According to GLLB-SC, Ca2Si3O8 [#12] has a theoretical energy band gap of 8.26 eV.
According to HSE, Sc2CoAs [Amm2] (-2.4% biaxial strain in the (010) plane) has a theoretical energy band gap of 0.00 eV.
At the GGA-PBEsol level, CoAuCu3In [#156] shows a theoretical energy band gap of 0.00 eV.
According to AM05, La4SbP2Se [P2/m] (on the lattice of La4AsP2Se) has a theoretical energy band gap of 0.00 eV.
According to MVS, CrPd9Ag2 [#123] (antiferromagnetic order between adjacent (001) planes) has a theoretical energy band gap of 0.00 eV.
According to HSE, LaTaN2O [#69] (under biaxial strain of +1.5% in the (001) plane, other dimensions fixed) has a theoretical energy band gap of 1.52 eV. In the lab, unstrained LaTaN2O (perovskite) shows an optical gap of 2.0 eV (powder, 298 K, diffuse reflectance onset).
According to HSE, copper indium telluride [#122] has a theoretical energy band gap of 1.03 eV. Experimentally, it has a band gap of 1.06 eV.
At the SCAN level, ZrTaNi2Au2Al2 [#156] shows a theoretical energy band gap of 0.00 eV.
According to GAM, ZrMoSi [Pnma] has a theoretical energy band gap of 0.00 eV.
According to r²SCAN, ScPd4ZnGa2 [P4/mmm] (P4/mmm order with 100% unlike pairs) has a theoretical energy band gap of 0.00 eV.
According to r²SCAN, Sr4PdCuZn2 [#187] has a theoretical energy band gap of 0.00 eV.
At the SOGGA level, CaYLi2Sn2 [#164] shows a theoretical energy band gap of 0.00 eV.
According to HSE, NpSi3 [#123] (+0.8% equibiaxial strain in (001)) has a theoretical energy band gap of 0.00 eV.
According to optB88-vdW, MnAlSi [#62] has a theoretical energy band gap of 0.57 eV.
At the BEEF-vdW level, wurtzite-stannite Cu2HgGeS4 [#31] (+2.25% equibiaxial strain in (010)) (remark: doubtful: the gap is so narrow that the bands may be crossed or inverted) shows a theoretical energy band gap of 0.13 eV. In experiments on unstrained Cu2HgGeS4 (high-temperature orthorhombic, Pmn21), the band gap is 1.6 eV.
According to RS-DDH, MgLa2SiO6 [R-3] has a theoretical energy band gap of 6.03 eV.
At the HSE level, TlPtAsO6 [#149] shows a theoretical energy band gap of 1.60 eV.
According to GW (G0W0 from HSE06), Kr [Fm-3m] has a theoretical energy band gap of 11.79 eV. In experiments on Kr (solid, Fm-3m), the band gap is 11.61 eV.
According to r2SCAN+D3(BJ), Ga2Al4As5P [P3m1] has a theoretical energy band gap of 1.54 eV.
At the HSE06+D3(BJ) level, C12H12Cl4N2Pt [#2] shows a theoretical energy band gap of 1.98 eV.
According to HSE06+D3, Bi3SbSe2Te4 [#6] (under biaxial strain of +2% in the (010) plane, other dimensions fixed) has a theoretical energy band gap of 0.71 eV.
According to LDA, potassium tetrafluoronickelate(II) [#139] (remark: not the ground state) has a theoretical energy band gap of 0.00 eV.
At the PBE0-1/3 level, SrBiFeNbO6 [#146] shows a theoretical energy band gap of 4.08 eV.
According to r2SCAN+rVV10, Hf6Co4Cu5Au [#38] (-2.4% [001] uniaxial strain) has a theoretical energy band gap of 0.00 eV.